Al2BeSiO6 (130) surface (Cmce, #64)
functional: r2SCAN
ionization potential: 6.08 eV

B3 aluminum antimonide
functional: HSEsol
volume: 28.8 Å³ per atom
measured: volume 28.86 Å³/atom (diffraction)

Fe3CoN4 (P-43m, #215)
functional: r2SCAN
net moment: 0.15 μB per atom

Pd4Te (Fdd2, #43)
functional: r2SCAN
shear modulus: 22 GPa
Young's modulus: 62 GPa

Pd5Sb (Cmmm, #65)
functional: r2SCAN
bulk modulus: 170 GPa

ordered PtGe0.5Si0.5 (Pmn2_1, #31)
functional: r2SCAN
bulk modulus: 173 GPa

TaAu2CuTe4 (P-42m, #111)
functional: HSE06 with spin-orbit coupling
excess of the least direct gap over the band gap by HSE06 with spin-orbit coupling: 0.43 eV
narrowing of HSE06's band gap by spin-orbit coupling: 0.08 eV

barium metaniobate (BaNb2O6) (P-31m, #162), (11-21)-oriented surface
functional: r2SCAN
surface energy: 0.74 J/m²

Ta5SbSe3 (Cm, #8)
functional: r2SCAN+rVV10
energy of formation: -0.49 eV per atom

NbHf7KC2N8 (Pm, #6)
functional: r2SCAN
volume: 13.9 Å³ per atom

RuNi2Ta (P4/mmm, #123)
functional: PBEsol
net moment: 0.00 μB per atom

Ba2TiGeO6 (Pm-3m)
functional: r2SCAN+rVV10
shear modulus: 124 GPa
Young's modulus: 304 GPa